At the r²SCAN level, SnCO4 (C2, #5) shows a conduction-band effective mass of 0.61 m0.
At the RPBE level, AgMn (Pm-3m, #221) (remark: not the ground state) shows a N(E) within ~0.2 eV of EF of 0.593 states/eV per atom, a ⟨vF⟩ of 6.358 10⁵ m/s, a spin polarization near EF of -42.57 % and a max. atomic spin moment ms of 4.000 μB.
According to HSE, BiHf3 (P63/mmc, #194) has a calculated electronic band gap of 0.00 eV.
At the WC level, NiNbSi4 (Amm2, #38) (pressure: 4 GPa) shows a N(E) within ~0.2 eV of EF of 0.521 states/eV per atom.
According to AM05, Co3PdNi3 (R3) has a magnetic moment per atom of 1.07 μB per atom.
According to EAM (force field), Fe (I4/mmm) (+2.4% biaxial strain in the (001) plane, other dimensions held) (remark: doubtful) has an E(ε) − E(0) of 8.315 meV/atom and an avg. in-plane stress (+ = tension) of 4.414 GPa.
At the GGA-PBE level, AlW2N (P63/mmc, #194) shows an a of 2.836 Å, a cell parameter along the c axis of 14.89 Å, a mass density of 13.09 g/cm3, an average nearest-neighbor distance ⟨dNN⟩ of 2.341 Å, a shortest Al–neighbor distance in the first coordination shell of 2.799 Å and a longest Al–X distance (X = first-shell neighbor) of 2.836 Å.
At the rSCAN level, Al4Ni2Ru2Mo (P3m1, #156) shows a calculated electronic band gap of 0.00 eV.
According to GGA-PBEsol, Mo2TiC3 (P-6m2, #187) ((0001) in-plane biaxial strain of +4.5%) has a N(E) within ~0.4 eV of EF of 0.476 states/eV per atom.
At the GGA-PBEsol level, cinnabar-type HgTe shows an a of 4.517 Å, a cell parameter along the c axis of 10.16 Å, a mass density of 9.103 g/cm3 and an average nearest-neighbor distance ⟨dNN⟩ of 2.743 Å. In the lab, HgTe (F-43m) shows a density of 8.079 g/cm³ (single crystal, 290 K).
At the GGA-PBEsol level, B2 MnPd (Pm-3m) shows an a of 3.050 Å, a mass density of 9.444 g/cm3, an average nearest-neighbor distance ⟨dNN⟩ of 2.641 Å, a shortest Mn–neighbor distance in the first coordination shell of 2.641 Å and a longest Mn–X distance (X = first-shell neighbor) of 2.641 Å. As measured, MnPd (Pm-3m) has a = 3.15 Å (diffraction).
At the revTPSS level, ordered In0.5Ga0.25Al0.25P (Pm, #6) (remark: doubtful: it includes the strain energy of another functional's geometry) shows a formation energy from the elements of -0.30 eV atom⁻¹.
According to GGA-PBE, Nb2CoO6 (P42/mnm, #136) has a magnetic moment per atom of 0.33 μB per atom.
At the GGA-PBE level, Nb2AlLuO8 (Cm, #8) shows an average volume per atom of 13.7 Å^3/atom.
According to PET-MAD-S 1.6 (machine-learned potential), VZrCN (P4/mmm, #123) has a formation energy from the elements of -1.00 eV atom⁻¹.
According to GGA-PBEsol, GeSiCSn (P3m1, #156) (pressure: 12 GPa) has an average volume per atom of 16.2 Å^3/atom.
At the PET-OMAD-S+D3(BJ) (machine-learned potential) level, ordered Hf0.75Zr0.25O2 (Amm2, #38) shows an average volume per atom of 10.7 Å^3/atom.
At the PET-OMat-S (machine-learned potential) level, MoP (P-6m2) (-1.2% biaxial strain in the (0001) plane) shows an E(ε) − E(0) of 4.326 meV/atom and an avg. in-plane stress (+ = tension) of -4.039 GPa.
At the GGA-PBE level, CrZrN2 (P4/mmm, #123) shows a K0 of 226 GPa.
According to r²SCAN, MgBaTe2O7 (Ama2, #40) (+3% axial strain along [100] at fixed cross-section) has an E(ε) − E(0) of 8.433 meV/atom and a longitudinal stress in uniaxial tension (+) or compression (−) of 6.595 GPa.
At the GGA-PBEsol level, Sn2Al2FeMn (P-4m2, #115) ((001) in-plane biaxial strain of -1.2%) shows a magnetic moment per atom of 0.41 μB per atom.
At the PET-OMat-S+D3(BJ) (machine-learned potential) level, Se (P3121, #152) ((0001) in-plane biaxial strain of +3%) (remark: without LO-TO splitting) shows a highest Γ-point phonon frequency of 212 cm^-1. Measurements on unstrained Se (chain-structured selenium, P3121) find a highest zone-centre phonon of 236 cm⁻¹ (powder, Raman spectroscopy).
At the GGA-PBE level, CuAgCl2 (P3m1, #156) (+3.6% biaxial strain parallel to (0001), zero out-of-plane strain) shows an E(ε) − E(0) of 10.55 meV/atom and an avg. in-plane stress (+ = tension) of 2.109 GPa.
According to SevenNet-l3i5 (machine-learned potential), ordered Ge0.5Si2.5N4 (I-4, #82) ((001) in-plane biaxial strain of -3%) has an E(ε) − E(0) of 19.21 meV/atom and an avg. in-plane stress (+ = tension) of -10.12 GPa.